Calculated properties

Calculations on lanthanum iron scandium selenide (La$_{2}$FeScSe$_{6}$) [Fm$\bar{3}$m, no. 225] with GGA-PBEsol yield a density of states within about 0.2 eV of the Fermi level of 0.569 states/eV per atom, a spin polarisation near the Fermi level of -83.34 % and a largest spin moment on one atom of 0.896 μB. With WC, we obtain for hafnium titanium molybdenum nitride (HfTiMo$_{2}$N$_{2}$) [Pm, no. 6] a density of states within about 0.2 eV of the Fermi level of 0.453 states/eV per atom. With vdW-DF2, we obtain for magnesium gold phosphide (MgAuP) [P6$_{3}$/mmc, no. 194] (under 12 GPa) a density of states within about 0.2 eV of the Fermi level of 0.182 states/eV per atom. With LDA, we obtain for AlMo [C2/m] a density of states within about 0.2 eV of the Fermi level of 0.630 states/eV per atom. With LDA, we obtain for FePS$_{4}$ [C2/m, no. 12] (in the unit cell of FePSe$_{4}$) a density of states within about 0.2 eV of the Fermi level of 0.544 states/eV per atom, a spin polarisation near the Fermi level of -93.00 % and a largest spin moment on one atom of 1.037 μB. Calculations on Ga2B2N3Sb [P3m1] (on the lattice of Ga2B2N3As) with vdW-DF-cx yield a density of states within about 0.2 eV of the Fermi level of 0.185 states/eV per atom. With OFR2, we obtain for SrAg6As2 [P4/mmm] a density of states within about 0.2 eV of the Fermi level of 0.328 states/eV per atom. Calculations on intermetallic CaCuBi [F$\bar{4}$3m, no. 216] with SOGGA yield a density of states within about 0.2 eV of the Fermi level of 0.079 states/eV per atom, a shear modulus (Hill average) of 35.32 GPa, a Young's modulus (Hill average) of 87.53 GPa, an energy relative to the P63/mmc structure of 4.58 meV/atom, a Poisson's ratio (Hill average) of 0.239 and a longitudinal speed of sound in a polycrystal of 3.740 km/s. Calculations on Ce$_{2}$O$_{2}$Cl$_{5}$ [Cmmm, no. 65] with GGA-PBEsol yield a density of states within about 0.2 eV of the Fermi level of 0.700 states/eV per atom. Calculations on intermetallic Sc$_{3}$Cd$_{2}$In [P4/mmm, no. 123] with HSE06 yield a density of states within about 0.2 eV of the Fermi level of 0.511 states/eV per atom. With GGA-PBEsol, we obtain for Sc$_{6}$CSb [R$\bar{3}$, no. 148] a density of states within about 0.2 eV of the Fermi level of 1.185 states/eV per atom. Calculations on intermetallic MnPt$_{3}$Ni$_{4}$ [P4/mmm, no. 123] ((001) plane strained biaxially by -1%) with GGA-PBEsol (remark: not the ground state) yield a density of states within about 0.2 eV of the Fermi level of 1.443 states/eV per atom, a spin polarisation near the Fermi level of -22.01 %, a largest spin moment on one atom of 3.315 μB, a magnetocrystalline anisotropy (positive for an easy axis) of 0.235 meV/atom, a magnetocrystalline anisotropy per volume (positive for an easy axis) of 3.015 MJ/m³ and an orbital moment of the most magnetic element of 0.006 μB. With GGA-PBEsol, we obtain for intermetallic Mn$_{5}$Fe$_{2}$Pt$_{3}$ [P4/mmm, no. 123] a density of states within about 0.2 eV of the Fermi level of 0.755 states/eV per atom, a spin polarisation near the Fermi level of 40.51 % and a largest spin moment on one atom of 3.711 μB. With r²SCAN, we obtain for lithium calcium silver arsenide (Li$_{2}$CaAg$_{2}$As$_{2}$) [R$\bar{3}$m, no. 166] (uniaxial ε_[0001] = +1.5%, ε$_{⊥}$ = 0) a density of states within about 0.2 eV of the Fermi level of 0.076 states/eV per atom, an energy relative to the unstrained cell of 0.948 meV/atom and a uniaxial stress, positive in tension of 1.184 GPa. With GGA-PBEsol, we obtain for intermetallic Ag$_{3}$Al$_{5}$ [Pmmm, no. 47] a density of states within about 0.2 eV of the Fermi level of 0.326 states/eV per atom. With GGA-PBEsol, we obtain for Ru3AlCo3 [R3m] (-3.6% uniaxial strain along [0001], other dimensions held) (remark: not the ground state) a density of states within about 0.2 eV of the Fermi level of 1.187 states/eV per atom, a spin polarisation near the Fermi level of -15.80 %, a largest spin moment on one atom of 1.473 μB, an energy relative to the unstrained cell of 26.43 meV/atom and a uniaxial stress, positive in tension of -20.00 GPa. With mBEEF, we obtain for C15 UIr$_{2}$ a density of states within about 0.2 eV of the Fermi level of 1.495 states/eV per atom, a spin polarisation near the Fermi level of 43.82 % and a largest spin moment on one atom of 1.680 μB. With GGA-PBEsol, we obtain for intermetallic PtAgIr$_{6}$ [P4/mmm, no. 123] a density of states within about 0.2 eV of the Fermi level of 1.490 states/eV per atom, a shear modulus (Hill average) of 141.9 GPa, a Young's modulus (Hill average) of 372.0 GPa, an elastic constant C11 of 481.2 GPa, an elastic constant C12 of 251.8 GPa and an elastic constant C13 of 251.4 GPa. With rSCAN, we obtain for intermetallic WPt$_{5}$ [P4/mmm, no. 123] a density of states within about 0.2 eV of the Fermi level of 1.144 states/eV per atom. Calculations on Hf$_{2}$ZrTi$_{3}$Ge$_{2}$Si [Amm2, no. 38] with GGA-PBEsol yield a density of states within about 0.2 eV of the Fermi level of 0.531 states/eV per atom. Calculations on intermetallic TiAu$_{4}$ [I4/m, no. 87] ((001) plane strained biaxially by +2%, remaining dimensions unchanged) with optPBE-vdW (remark: doubtful: the average over energy may be far from the value at the Fermi level itself, and can even change the other way) yield a density of states within about 0.2 eV of the Fermi level of 0.785 states/eV per atom. Calculations on SrC6 [Pm-3m] (on the lattice of SrB6) with WC yield a density of states within about 0.2 eV of the Fermi level of 0.507 states/eV per atom. Calculations on titanium vanadium nitride (TiVN$_{2}$) [R$\bar{3}$m, no. 166] ((0001) plane strained biaxially by -1.5%) with r²SCAN yield a density of states within about 0.2 eV of the Fermi level of 0.576 states/eV per atom, an energy relative to the unstrained cell of 7.724 meV/atom and a mean in-plane stress, positive in tension of -8.817 GPa. Calculations on A15 Cr$_{3}$Rh (sheared by +1.5% between the [110] and [001] axes) with r²SCAN yield a density of states within about 0.2 eV of the Fermi level of 1.487 states/eV per atom, an energy relative to the unstrained cell of 0.688 meV/atom and a shear stress of 1.191 GPa. Calculations on CrFe3Te4 [P-43m] with GGA-PBEsol yield a density of states within about 0.2 eV of the Fermi level of 1.261 states/eV per atom, a spin polarisation near the Fermi level of -55.17 %, a largest spin moment on one atom of 2.282 μB, a magnetocrystalline anisotropy (positive for an easy axis) of 0.000 meV/atom, a magnetocrystalline anisotropy per volume (positive for an easy axis) of 0.000 MJ/m³ and an orbital moment of the most magnetic element of 0.128 μB. With r²SCAN, we obtain for intermetallic SrCaMg$_{2}$Ag$_{4}$ [Pmm2, no. 25] ((010) plane strained biaxially by -1.2%) a density of states within about 0.2 eV of the Fermi level of 0.447 states/eV per atom, an energy relative to the unstrained cell of 1.385 meV/atom and a mean in-plane stress, positive in tension of -0.750 GPa. Calculations on cadmium copper oxide (CdCuO$_{2}$) [I$\bar{4}$2d, no. 122] with LDA+U yield a density of states within about 0.2 eV of the Fermi level of 0.394 states/eV per atom, a spin polarisation near the Fermi level of -96.01 % and a largest spin moment on one atom of 0.519 μB. Calculations on β-ditantalum nitride ((0001) plane strained biaxially by +1.5%) with r²SCAN yield a density of states within about 0.2 eV of the Fermi level of 0.331 states/eV per atom, an energy relative to the unstrained cell of 9.258 meV/atom and a mean in-plane stress, positive in tension of 7.439 GPa. With AM05, we obtain for HfZr4N5 [I4/mmm] (-2.4% biaxial strain in the (001) plane) a density of states within about 0.2 eV of the Fermi level of 0.304 states/eV per atom. Calculations on technetium copper fluoride (TcCuF$_{6}$) [R$\bar{3}$, no. 148] ((0001) plane strained biaxially by +0.75%) with GGA-PBEsol (remark: doubtful: the average over energy may be far from the value at the Fermi level itself, and can even change the other way) yield a density of states within about 0.2 eV of the Fermi level of 1.533 states/eV per atom. With vdW-DF2, we obtain for barium iridium oxide (Ba$_{2}$IrO$_{6}$) [Fm$\bar{3}$m, no. 225] ((110) plane strained biaxially by +3%) a density of states within about 0.2 eV of the Fermi level of 0.656 states/eV per atom. In the lab, LaSn3 (Pm-3m) shows a Young's modulus of 64 GPa (nanoindentation), a C11 of 70.5 GPa (295 K, inelastic neutron scattering) and a C12 of 42 GPa (295 K, inelastic neutron scattering). Calculations on L12 lanthanum tristannide [Pm$\bar{3}$m, no. 221] with r²SCAN yield a density of states within about 0.2 eV of the Fermi level of 0.611 states/eV per atom, a mean Fermi velocity of 6.729 10⁵ m/s, a shear modulus (Hill average) of 28.50 GPa, a Young's modulus (Hill average) of 73.73 GPa, an elastic constant C11 of 85.87 GPa and an elastic constant C12 of 46.31 GPa.